First-principles data

Compound	Space group	System	Method	Remark	Result	experimental value
potassium thioantimonite	#198	(110)-oriented surface	r2SCAN+rVV10	-	surface energy 0.34 J/m2	-
Sc4C3	I-43d	-	r2SCAN+rVV10	-	bulk modulus 122 GPa	bulk modulus 157 GPa
trivanadium pentoxide	#63	(110)-oriented surface	r2SCAN+rVV10	-	surface energy 1.09 J/m2	-
iron chromite	#141	(103)-oriented surface	r2SCAN	-	surface energy 1.55 J/m2	-
LuRhO3	#161	-	r2SCAN	-	density 9.16 g/cm³; cohesive energy 6.00 eV/atom	-
HfCoGe	#62	(112)-oriented surface	r2SCAN	-	surface energy 2.05 J/m2	-
copper(I) tetrabromoaluminate	#112	-	r2SCAN+rVV10	-	shear modulus 10 GPa; Young's modulus 25 GPa	-
TiTaAl2	#139	(101)-oriented surface	r2SCAN	-	surface energy 2.33 J/m2	-
beta-NaFeO2-type magnesium silicon nitride	-	-	HSE06 with spin-orbit coupling where it matters, at 300 K	-	density-of-states mass of the electrons in HSE06 0.36 mₑ	-
ZnBeSe2	#26	-	r2SCAN+rVV10	-	shear modulus 40 GPa; Young's modulus 101 GPa	-
Ti3Se4Br2	#12	-	PBEsol	-	bulk modulus 28 GPa	-
rhombohedral double perovskite Ba2BiTaO6	-	-	r2SCAN	-	hole self-trapping energy 0.31 eV; depth of the self-trapped hole's level 1.21 eV	-
Ta2IrAl3	#194	-	r2SCAN	-	energy of formation -0.65 eV/atom	-
Be18Hf18TiTe18	Pmm2	-	r2SCAN+rVV10	-	net moment 0.00 μB/atom	-
Ba2MgH6	P-3m1	-	HSE06	-	calculated least direct gap 3.61 eV; calculated band gap with spin-orbit coupling 3.61 eV	-
Li2MgO2	#164	-	r2SCAN+rVV10	-	net moment 0.00 μB/atom	-
La2BiTaO7	#20	-	a learned potential, on slabs that it relaxed and DFT didn't	-	mean surface energy of the equilibrium shape, from slabs that a learned potential relaxed and DFT didn't 0.96 J/m²; share of the equilibrium shape on its main form of face, from slabs that a learned potential relaxed and DFT didn't 40 %; flatness of the equilibrium shape, from slabs that a learned potential relaxed and DFT didn't 1.01; elongation of the equilibrium shape, from slabs that a learned potential relaxed and DFT didn't 1.19; sphericity of the equilibrium shape, from slabs that a learned potential relaxed and DFT didn't 0.89	-
lithium metaarsenate	#52	-	r2SCAN+rVV10	-	density 4.86 g/cm³; energy above competing phases 37 meV/atom; cohesive energy 4.38 eV/atom	LiAsO3 (C2/c): density 3.66 g/cm³ (single crystal, pycnometry)
corundum-type cobalt(III) oxide	-	-	r2SCAN	-	density 6.54 g/cm³; energy above competing phases -35 meV/atom; cohesive energy 4.92 eV/atom	Co2O3 (phase not stated): density 5.18 g/cm³ (288 to 298 K)
Li2Sr2Mg2SiTe3	#164	-	DD-r2SCANH with spin-orbit coupling	-	calculated band gap 1.41 eV	-
Sr3ONF	P21/m	-	HSE06	-	calculated least direct gap 2.73 eV; calculated band gap with spin-orbit coupling 2.72 eV; density 4.72 g/cm³; energy above competing phases 11 meV/atom	-
Li2FeAlO4	#20	-	r2SCAN+U	-	net moment 0.00 μB/atom	-
copper metasilicate	#2	-	r2SCAN+U+rVV10	-	energy of formation -2.14 eV/atom	-
Mg9W12(OH)2S24I4Cl12	#143	-	r2SCAN	-	energy of formation -1.34 eV/atom	-
Ta12C11Sb	#164	-	r2SCAN	-	bulk modulus 293 GPa	-
LaTh2SbTe2	P-3m1	(01-12) surface	r2SCAN	-	adsorption energy of whole H2 in r2SCAN -0.19 eV	-
NaCu2O4	P2/c	-	r2SCAN	-	shear modulus 32 GPa; Young's modulus 82 GPa	-
Ca20PbHgSn6As6Se18	#162	-	PBEsol	-	mean surface energy of the equilibrium shape 0.26 J/m²; share of the equilibrium shape on its main form of face 57 %; flatness of the equilibrium shape 3.34; elongation of the equilibrium shape 1; sphericity of the equilibrium shape 0.67; formation energy of a 5 nm particle -1.419 eV per atom	-
BiRuSe	P21/c	-	r2SCAN	-	shear modulus 74 GPa; Young's modulus 184 GPa	-
HfRu3	Cmcm	-	r2SCAN	-	mean surface energy of the equilibrium shape 2.12 J/m²; flatness of the equilibrium shape 1.23; elongation of the equilibrium shape 1.02; sphericity of the equilibrium shape 0.94; formation energy of a 5 nm particle 0.190 eV per atom	-
NaScTe2	R-3m	-	G0W0 with spin-orbit coupling	-	calculated band gap 1.65 eV	band gap 1.2 eV (powder, optical absorption)
Ca18Mg5PtO24	P-1	-	PBE0	with spin-orbit coupling	energy above competing phases 106 meV/atom	-